Simulation summary

formula; symmetry; system; theory; remark; calculated band gap Eg [eV]; experiment
CdZnS₂; P3m1; -; PBEsol; -; 1.28; -
CSi₇; P3m1; -; WC; -; 0.00; -
Al₂PAs; P3m1; +1% [112̄0] uniaxial strain; HSEsol; -; 1.83; -
VSnS4; P3m1; -2.25% biaxial strain in the (0001) plane; HSE06; -; 0.57; -
Hf₃GeO₈; Cmmm; -; PBEsol; -; 1.32; -
Zn₃STe₂; P3̄m1; -; PBEsol; -; 0.00; -
YCu₄Al₈; I4/mmm; -1% biaxial strain parallel to (100); PBE; -; 0.00; -
BaNiS₂; P4/nmm; -; MS2; -; 0.00; -
α-Sn; -; -; PBE+D3; -; 0.00; band gap = 0.0 eV (α (gray tin), zero-gap)
NaCuCl₂; P4/mmm; -; GW (G0W0@PBE); -; 1.57; -
Cd₄HgTe₅; Imm2; -; LDA+U; doubtful: the gap is so narrow that the bands may be crossed or inverted; 0.08; Cd4HgTe5 (alloy, F-43m): band gap = 1.05 eV (300 K, optical transmission)
cubic K₂PtBr₆; -; shear strain of +3.6% between the [110] and [001] directions; PBE0@PBE; -; 2.77; -
BaCaF₂Cl₂; R3m; -; PBEsol; -; 5.64; -
Cu₂CdGeO₄; I4mm; -; r²SCAN; -; 0.00; -
SnSSe; R3m; in the unit cell of MoSSe; optB88-vdW; -; 0.00; SnSSe (alloy, P-3m1): band gap = 1.59 eV (nanostructure, diffuse reflectance)
high-temperature Ru₂Ge₃; -; +1.5% biaxial strain parallel to (001); HSE06@PBE; -; 0.68; unstrained Ru2Ge3 (tetragonal high-temperature phase, P-4c2): band gap = 0.34 eV (high-temperature phase, gap derived from resistivity, resistivity vs temperature)